DFT-r2SCAN predicts that ordered Mg1.5Cd0.5SnO3 in Pm has a unit-cell edge length a of 6.567 Å, a cell parameter along the b axis of 4.164 Å and a unit-cell parameter c of 6.766 Å.

HSE06+D3 gives a Te-on-Hf substitution (TeHf) in HfS3 in P21/m (1 of 8 replaced) a unit-cell edge length a of 5.103 Å, a cell parameter along the b axis of 3.630 Å, a unit-cell parameter c of 9.168 Å, a ⟨d⟩ from the doped site to its 8 NNs of 2.757 Å and a lattice volume change on a per-atom basis of 2.509 %.

DFT-r2SCAN gives In3Ga2AlN6 in R3 a unit-cell edge length a of 5.789 Å and a unit-cell parameter c of 16.46 Å.

DFT-r2SCAN gives CdZn3STe3 in Pmm2 a unit-cell edge length a of 4.265 Å, a cell parameter along the b axis of 8.647 Å and a unit-cell parameter c of 5.976 Å.

DFT-PBEsol gives GaInBa2O5 in Ima2 a unit-cell edge length a of 15.45 Å, a cell parameter along the b axis of 6.116 Å and a unit-cell parameter c of 5.912 Å.

DFT-r2SCAN gives Sn6CuAu2Ni3 in P-3m1 a unit-cell edge length a of 4.084 Å and a unit-cell parameter c of 15.72 Å.

DFT-r2SCAN predicts that a Mn-on-Cu substitution (MnCu) in Al3CuAgPt in Pmm2 (1 of 4 replaced) has a unit-cell edge length a of 4.133 Å, a cell parameter along the b axis of 4.210 Å, a unit-cell parameter c of 5.978 Å, a ⟨d⟩ from the doped site to its 8 NNs of 2.631 Å and a lattice volume change on a per-atom basis of 1.418 %.

DFT-r2SCAN gives a Ga-on-Sn substitution (GaSn) in Sn3Au2Pt in R-3c (1 of 12 replaced) a unit-cell edge length a of 7.281 Å, a unit-cell parameter c of 16.88 Å, a ⟨d⟩ from the doped site to its 6 NNs of 2.708 Å and a lattice volume change on a per-atom basis of -1.428 %.

DFT-r2SCAN gives Ta substituting for Mo (next to 12 Al) in WMo3Cu2Al10 in Cmmm (1 in 6) a unit-cell edge length a of 7.525 Å, a cell parameter along the b axis of 16.51 Å, a unit-cell parameter c of 3.760 Å, a ⟨d⟩ from the doped site to its 12 NNs of 2.801 Å and a lattice volume change on a per-atom basis of 0.739 %.

DFT-r2SCAN predicts that an In-on-Zn substitution (InZn) in lithium niobate-type ZnGeO3 (1 of 8 replaced) has a unit-cell edge length a of 5.066 Å, a unit-cell parameter c of 13.23 Å, a ⟨d⟩ from the doped site to its 3 NNs of 2.073 Å and a lattice volume change on a per-atom basis of 3.447 %.

DFT-r2SCAN gives GaTi3O in Cmcm a unit-cell edge length a of 3.104 Å, a cell parameter along the b axis of 10.51 Å and a unit-cell parameter c of 8.237 Å. As measured, it has a = 3.095, b = 10.644, c = 8.321 Å (on the paper's own axes).

DFT-r2SCAN gives Sn5Te6 in C2/m a unit-cell edge length a of 7.592 Å, a cell parameter along the b axis of 13.22 Å, a unit-cell parameter c of 7.664 Å, a volumetric mass density of 6.222 g/cm3, a mean nearest-neighbour distance of 3.060 Å and a β (conventional cell) of 109.4 degrees.

DFT-r2SCAN predicts that Sn3WS4Se4 in R3m has a unit-cell edge length a of 7.585 Å and a unit-cell parameter c of 18.21 Å.

DFT-r2SCAN gives In8Cu4Ca in C2/m a unit-cell edge length a of 11.15 Å, a cell parameter along the b axis of 9.584 Å and a unit-cell parameter c of 5.690 Å.

DFT-r2SCAN gives an In-on-Nb substitution (InNb) in NbS in P-3m1 (1 of 18 replaced) a unit-cell edge length a of 3.334 Å, a unit-cell parameter c of 6.662 Å, a ⟨d⟩ from the doped site to its 6 NNs of 2.652 Å and a lattice volume change on a per-atom basis of 2.743 %.

DFT-r2SCAN predicts that a Zr-on-Hf substitution (ZrHf) (9-fold site) in Ni2Hf3Ge3 in Cmcm (16.7% Zr substitution) has a unit-cell edge length a of 3.896 Å, a cell parameter along the b axis of 9.937 Å, a unit-cell parameter c of 13.19 Å, a ⟨d⟩ from the doped site to its 9 NNs of 2.887 Å and a lattice volume change on a per-atom basis of 0.527 %.